Q: What does r²SCAN give for CsCl-type cesium iodide?
A: The mean atomic volume is 49.0 Å^3/atom.
As measured, CsI (Pm-3m) has a volume of 47.62 Å³/atom (diffraction).

Q: What does r²SCAN give for Li1 O6 V3 in #8?
A: The mean atomic volume is 9.8 Å^3/atom.

Q: What does r²SCAN give for Ag2 Ca1 Lu2 S5 in #8?
A: The mean atomic volume is 21.4 Å^3/atom.

Q: What does r²SCAN give for H2 N2 Si1 in #122?
A: The mean atomic volume is 9.2 Å^3/atom.

Task: estimate the GGA-PBE result for Rb2WSe4 in C2/m.
Answer: mean atomic volume 40.0 Å^3/atom

Task: estimate the r²SCAN+U+rVV10 result for monoclinic vanadium sesquioxide.
Answer: mean atomic volume 10.1 Å^3/atom
As measured, V2O3 (C2/c) has a volume of 10.01 Å³/atom (diffraction).

Q: What does r²SCAN+U give for Cr1 Li1 Mo1 O4 in #20?
A: The mean atomic volume is 11.0 Å^3/atom.

Task: estimate the r²SCAN result for B2 Be1 Na2 O5 in #15.
Answer: mean atomic volume 10.3 Å^3/atom
In the lab, it shows a volume of 10.51 Å³/atom (293 K, diffraction).

Q: What does r²SCAN+U give for Br3 Cs4 Ni1 O2 in #2?
A: The mean atomic volume is 37.4 Å^3/atom.

Task: estimate the r²SCAN result for Br1 Na6 O5 V1 in #216.
Answer: mean atomic volume 16.8 Å^3/atom

Task: estimate the HSE result for Cd3 Mn1 Te4 in #31.
Answer: mean atomic volume 34.5 Å^3/atom

Task: estimate the r²SCAN+rVV10 result for Ni2 P2 Rb1 in #12.
Answer: mean atomic volume 19.6 Å^3/atom

Q: What does GGA-PBE give for NaCoAsO4 in P21?
A: The mean atomic volume is 15.7 Å^3/atom.

Q: What does r²SCAN give for ThCoB4 in P4/mmm?
A: The mean atomic volume is 10.5 Å^3/atom.

Q: What does r²SCAN+U give for bismuth cobaltite (BiCoO3) in #62 (no spin)?
A: The mean atomic volume is 10.9 Å^3/atom.

Task: estimate the r²SCAN+U result for Co1 F4 Li2 in #74.
Answer: mean atomic volume 10.4 Å^3/atom